Simulation summary

Within SCAN, KBiZr₂O₆ (No. 123) is found to have a computed electronic band gap of 2.35 eV.
TaNb₂AsO₁₀ (No. 6) (uniaxially strained by -3% along [010]) was studied in r2SCAN, where its d_max from As to its first coordination shell equals 1.955 angstrom and its strain averaged over the two transverse directions equals 0.905 %.
Within RPBE, ordered Cd₀.₂₅Zn₀.₇₅Te (No. 8) (-2.25% (001) biaxial strain, out-of-plane dimension fixed) is found to have a m_h* (harmonic average over directions) of 0.199 m_e, a strain energy of 9.575 meV atom⁻¹ and an average of the two in-plane principal stresses (tension taken as positive) of -2.130 GPa.
Within Stillinger-Weber (force field), CdHg₂Zn₂Te₅ (No. 44) (uniaxially strained by +1.5% along [100]) is found to have a volume of 31.7 Å³ per atom.
Within RPBE, Cd4SSe3 (Cm) (+1% uniaxial strain along [010]) is found to have a volume of 29.6 Å³ per atom.
Within PET-OMat-S (machine-learned potential), Na2Fe3P2Cl2 (C2/c) (remark: without LO-TO splitting) is found to have a highest-frequency Γ mode without LO–TO splitting of 390 cm⁻¹.
Within PBEsol, ordered Hf₀.₂₅Ti₀.₇₅O₂ (No. 38) is found to have a ΔH_f of -3.19 eV per atom.
C15 TiCo₂ was studied in LDA (VWN), where its electronic DOS in a window of about ±0.2 eV centered on the Fermi energy equals 1.451 states/eV per atom and its highest spin magnetic moment among all atomic sites equals 0.000 Bohr magnetons.
Within MACE-MPA-0 (machine-learned potential), wurtzite gallium phosphide (remark: without LO-TO splitting) is found to have a highest-frequency Γ mode without LO–TO splitting of 349 cm⁻¹. In experiments on GaP (F-43m), the highest zone-centre phonon is 364.8 cm⁻¹ (far-infrared ellipsometry).
Within HSE06, Ca2ScNbO6 (P4/mmm) is found to have a computed electronic band gap of 2.58 eV.
wurtzite MgTe (P63mc) was studied in RPBE, where its volume equals 35.6 Å³ per atom. As measured, it has a volume of 33.00 Å³/atom (diffraction).
Within r2SCAN+D3(BJ), AsF5 (P63/mmc) (remark: doubtful) is found to have a unit-cell edge length a of 5.575 angstrom and a unit-cell parameter c of 6.136 angstrom. Experimentally, it has a = 5.765, c = 6.419 Å (hexagonal).
SnZrO₃ (No. 160) ((0001) in-plane biaxial strain of -1%) was studied in PBE+D3(BJ)-ATM, where its volume equals 14.6 Å³ per atom.
Within PBE, Nb₂Mo₂Se₅S (No. 6) (+2.4% (001) biaxial strain, out-of-plane dimension fixed) is found to have an electronic DOS in a window of about ±0.2 eV centered on the Fermi energy of 0.459 states/eV per atom, a strain energy of 9.466 meV atom⁻¹ and an average of the two in-plane principal stresses (tension taken as positive) of 3.147 GPa.
MnMoN₂ (No. 187) ((112̄0) in-plane biaxial strain of +1%) was studied in PBEsol, where its volume equals 9.1 Å³ per atom.
Within revTPSS, SrPd₂As₂ (No. 139) ((001) in-plane biaxial strain of +2%) (remark: doubtful: the k-mesh, or the interpolation on it, may be too coarse) is found to have an electronic DOS in a window of about ±0.2 eV centered on the Fermi energy of 0.397 states/eV per atom.
Re2MoO9 (Cmmm) was studied in MACE-MPA-0 (machine-learned potential), where its bulk modulus B_0 equals 162 GPa.
Cs3CeBr6 (Fm-3m) (at 1.5 GPa) was studied in PBEsol, where its highest spin magnetic moment among all atomic sites equals 0.985 Bohr magnetons.
K2NiF4-type Sr₂HfO₄ (uniaxially strained by +1% along [100]) was studied in PBE, where its computed electronic band gap equals 3.64 eV.
Within PBEsol, AlBSb₂ (No. 160) ((0001) in-plane biaxial strain of +1.5%) is found to have a volume of 24.0 Å³ per atom.
Within PBE+D4, rock-salt NaCl (Fm-3m) is found to have a computed electronic band gap of 4.98 eV. Measurements on it find a band gap of 8.5 eV.
Within PBEsol, RbScTi₂O₆ (No. 121) (external pressure of 2.5 GPa) is found to have a volume of 11.0 Å³ per atom.
Within PW91, Zn₂P₂O₇ (zinc pyrophosphate) (No. 12) (lattice fixed to that of Zn₂V₂O₇) is found to have a computed E_g (direct) of 2.939 eV.
Within HSE06, CrSi (chromium monosilicide) (No. 194) (AFM stacking of FM (112̄0) layers) is found to have a net spin moment of 0.00 μ_B/atom.
Within PBE, B3BiAsSb (P3m1) is found to have a m_h* (harmonic average over directions) of 0.185 m_e, an arithmetic mean of the Voigt and Reuss shear moduli of 81.68 GPa, a VRH-averaged elastic modulus E of 189.6 GPa, an elastic modulus C11 of 208.6 GPa and an elastic modulus C12 of 40.12 GPa.
Within GLLB-SC, SnSiSe2F2 (Pmn21) (on the lattice of SnSiS2F2) is found to have a computed electronic band gap of 1.74 eV.
MnBr₂ (manganese(II) bromide) (No. 12) ((001) in-plane biaxial strain of +1.6%) was studied in LDA, where its highest spin magnetic moment among all atomic sites equals 4.750 Bohr magnetons. Measurements on unstrained MnBr2 (trigonal, P-3m1) find an ordered moment of 5 μB (for Mn, 1.35 K).
ZnP₄ (zinc tetraphosphide) (No. 92) (uniaxially strained by -1.2% along [100]) was studied in PBEsol, where its computed E_g (direct) equals 0.819 eV.
Within PBEsol, cubic strontium titanate (uniaxially strained by -1.5% along [111]) is found to have a volume of 11.8 Å³ per atom. Experimentally, unstrained SrTiO3 (Pm-3m) has a volume of 11.91 Å³/atom (diffraction).
Within LDA, Sn₂GeSe₆ (No. 162) (+2.4% (0001) biaxial strain, out-of-plane dimension fixed) is found to have a strain energy of 12.60 meV atom⁻¹ and an average of the two in-plane principal stresses (tension taken as positive) of 3.330 GPa.
InGa₃Se₃S (No. 156) (uniaxially strained by +1.5% along [0001]) was studied in PBE0, where its computed E_g (direct) equals 2.457 eV.
Within LAK, TaNbN (No. 8) ((001) in-plane biaxial strain of +0.8%) is found to have an electronic DOS in a window of about ±0.2 eV centered on the Fermi energy of 0.335 states/eV per atom.